compound & symmetry & system & theory & theoretical band gap [eV] & observed \\
\hline
Pt2Al3 & P-3m1, trigonal & ε_[0001] = +2.4%, uniaxial & WC & 0.00 & - \\
AgAlS2 & Pna21, orthorhombic & uniaxial ε_[001] = +3%, ε_⊥ = 0 & HSE12s & 3.31 & unstrained AgAlS2 (chalcopyrite, I-42d): band gap 3.13 eV \\
Zr3Pd2NiAl3 & P-62m & +0.5% uniaxial strain along [11-20] & r2SCAN & 0.00 & - \\
CrV3P4 & Pm, monoclinic & keeping the CrMn3P4 lattice & HSE06 & 0.00 & - \\
UO2Br & Cmcm, orthorhombic & ε_[100] = +0.8%, uniaxial & HSE06+D3(BJ) & 2.38 & - \\
Mg5HgS4Se2 & P3m1 & -1.5% biaxial strain in the (11-20) plane & PBEsol & 1.16 & - \\
C4H4N8O2 & P21/c, monoclinic & pressurized to 6 GPa & N12-SX & 3.09 & - \\
In3Ga3N3PAs2 & P1, triclinic & - & HSE06 & 0.00 & - \\
Ba3Zn2Sn4 & C2/m, monoclinic & under biaxial strain of -1% in the (001) plane & PBEsol & 0.00 & - \\
A15 V3Ge & Pm-3n, cubic & [001], [110] shear strain component = +2.25% & HSE06 & 0.00 & unstrained V3Ge (A15, Pm-3n): band gap 0 eV (a metal, no gap) \\
TiAl3Cu12 & Fmm2, orthorhombic & ε_[100] = +1%, uniaxial & PBEsol & 0.00 & - \\
rock-salt ZnO & - & - & PBEsol+D3(BJ) & 0.97 & ZnO (phase not stated): band gap 3.4 eV (intrinsic, undoped) \\
HfTi2Zn2Al2 & C2/m & +2.25% biaxial strain in the (001) plane, other dimensions held & r2SCAN+SOC & 0.00 & - \\
ordered Hf0.5Zr0.5Ag4 & C2/m, monoclinic & ε_[100] = +3.6%, uniaxial & HSE06 & 0.00 & - \\
NbS2 & P-6m2, hexagonal & pressurized to 4 GPa & PBEsol+DMFT & 0.00 & NbS2 (P63/mmc) at ambient pressure: band gap 0 eV (a metal, no gap) \\
Ni5PbAs & P4/mmm, tetragonal & - & PBEsol+DMFT & 0.00 & - \\